{"compound": "NbWS3Se", "space_group": "P3m1", "method": "PBE+D3(BJ)", "formation energy [eV/atom]": -0.97}
{"compound": "MnAu2", "space_group": "I4/mmm, no. 139", "system": "under 10 GPa pressure", "method": "DFT-PBE", "change in volume [%]": -6.351}
{"compound": "Mg3SSeTe", "space_group": "P3m1, no. 156", "method": "SevenNet-0 (machine-learned potential)", "formation energy [eV/atom]": -1.15}
{"compound": "Cd2Mg3S3Se2", "space_group": "R3m, no. 160", "method": "PET-OMAD-S (machine-learned potential)", "shear modulus (Hill average) [GPa]": 15.01, "Young's modulus (Hill average) [GPa]": 41.15, "elastic constant C11 [GPa]": 75.56, "elastic constant C12 [GPa]": 47.05, "elastic constant C13 [GPa]": 37.60, "elastic constant C33 [GPa]": 81.52}
{"compound": "TiNF", "space_group": "F-43m, no. 216", "method": "DFT-HSE06", "calculated band gap [eV]": 2.96}
{"compound": "CdZn2O3", "space_group": "P3m1, no. 156", "method": "DFT-PBEsol", "formation energy [eV/atom]": -1.29}
{"compound": "wurtzite GaAs", "space_group": "P63mc", "method": "DFT-r2SCAN", "volume [Å³/atom]": 22.9, "experimental value": "GaAs (F-43m): volume 22.59 Å³/atom (diffraction)"}
{"compound": "LiCrAsCl", "space_group": "P3m1, no. 156", "method": "PBEsol+U", "volume [Å³/atom]": 17.9}
{"compound": "SnGeSeTe", "space_group": "Pmn2_1, no. 31", "system": "uniaxial strain ∥ [001]: +1%", "method": "optB88-vdW", "calculated band gap [eV]": 0.61}
{"compound": "VSSe", "space_group": "P3m1, no. 156", "system": "(0001)-plane biaxial strain: +0.8%", "method": "PBE+D3(BJ)", "remark": "doubtful", "net magnetic moment [μB/atom]": 0.17}
{"compound": "rutile SnO2", "space_group": "P42/mnm", "system": "-0.8% biaxial strain in the (001) plane", "method": "DFT-r2SCAN", "hole mass (harmonic mean over directions) [m_e]": 1.406, "energy relative to the unstrained cell [meV/atom]": 1.590, "mean in-plane stress, positive in tension [GPa]": -2.659}
{"compound": "antifluorite Rb2S", "system": "under 1.5 GPa pressure", "method": "DFT-PBE", "lowest optical phonon at the zone centre (negative if imaginary) [cm⁻¹]": 88.21, "mean electronic relative permittivity": 3.221}